Simulation summary

| Compound | Space group | Case | Theory | Remark | Result | lab value |
|---|---|---|---|---|---|---|
| PbMgO2 | P4mm | V(Mg) (q = 0) defect (site 3 of 3), cell size N_atoms = 24 | rev-vdW-DF2 | - | mean outward relaxation of the nearest neighbours around the defect 0.025 Å | - |
| MgZnO2 | Pmn21 | neutral Zn-on-Mg antisite, 32-atom cell | DFT (PBE) | - | mean outward relaxation of the nearest neighbours around the defect 0.016 Å; largest host-atom relaxation distance 0.030 Å | - |
| Ge2SiC | P-4m2 | - | r2SCAN meta-GGA | - | unit-cell parameter a 3.570 Å; lattice parameter c 5.148 Å | - |
| diamond cubic Si | Fd-3m | - | DFT (PBE) | - | isotropic shear modulus μ (Hill approximation) 62.69 GPa; VRH Young's modulus 152.3 GPa; elastic stiffness constant C11 153.2 GPa; elastic stiffness constant C12 56.77 GPa; elastic stiffness constant C44 74.75 GPa; Hill-averaged Poisson ratio 0.214 | shear modulus = 68.1 GPa (isotropic-solid value), Young's modulus = 161 GPa (polycrystal, polysilicon), C11 = 166 GPa (diamond, ultrasonic wave propagation), C12 = 65 GPa (298 K), C44 = 79.2 GPa (cubic, single crystal, 298 K), Poisson's ratio = 0.22 (diamond, single crystal) |
| rock-salt ScAs | Fm-3m | neutral As interstitial, 32-atom cell | DFT (PBE) | - | near-Fermi-level density of states (DOS, window half-width ≈ 0.4 eV) 0.297 states/eV per atom | - |
| ordered In0.5Ga0.5Sb | P3m1 | - | r2SCAN meta-GGA | - | min. optical phonon freq. at Γ (imag. as negative) 35.14 1/cm | - |
| VTi3O8 | C2/m | neutral vanadium-on-Ti antisite (site 1 of 2), cell size N_atoms = 36 | DFT (PBEsol) | - | mean outward relaxation of the nearest neighbours around the defect -0.029 Å; largest host-atom relaxation distance 0.048 Å | - |
| 3R-NbS2 | R3m | sheet, 5 layers | optB88-vdW | - | cleaving energy 0.48 J m-2 | - |
| hexagonal pentavanadium trisilicide | - | Mo(V) defect (8-fold site), site fraction 1/20 | r2SCAN meta-GGA | doubtful | net spin magnetisation per cell 8.097 μ_B | - |
| C40 tantalum disilicide (0001) | P6_222 | 8.7-Å-thick slab | vdW-DF-cx | - | near-Fermi-level density of states (DOS, window half-width ≈ 0.2 eV) 0.766 states/eV per atom | - |
| Al2Ga4N5P | P3m1 | V(Ga) (q = 0) defect (site 3 of 4), cell size N_atoms = 36 | DFT (PBE) | - | near-Fermi-level density of states (DOS, window half-width ≈ 0.4 eV) 0.066 states/eV per atom | - |
| wurtzite cadmium sulphide | - | Cd(i) (q = 0) defect, in the sulfur-rich limit, using a cell of 36 atoms | PBE+D3(BJ) | doubtful: it includes the strain energy of another functional's geometry | energy of formation 3.78 eV | - |